Calculated properties

CaF2 [Fm-3m], +2% uniaxial strain along [110], other dimensions held / r²SCAN+D4 (remark: without LO-TO splitting) / ω_max(Γ): 327 cm⁻¹ [experimental value: unstrained CaF2 (fluorite, Fm-3m): highest zone-centre phonon = 323 cm⁻¹ (single crystal, 300 K, Raman spectroscopy)]
tetragonal ZnNiY2 [#123] / DFT-PBEsol / lowest q = 0 optical phonon frequency ν_opt (minus sign if imaginary): 95.27 cm⁻¹
trigonal MgSrS2O8 [#164] / DD-r²SCANH / calculated direct gap Eg,dir: 10.27 eV
monoclinic LuAcNa2Te4 [#10] / DFT-PBEsol / calculated bandgap energy: 1.29 eV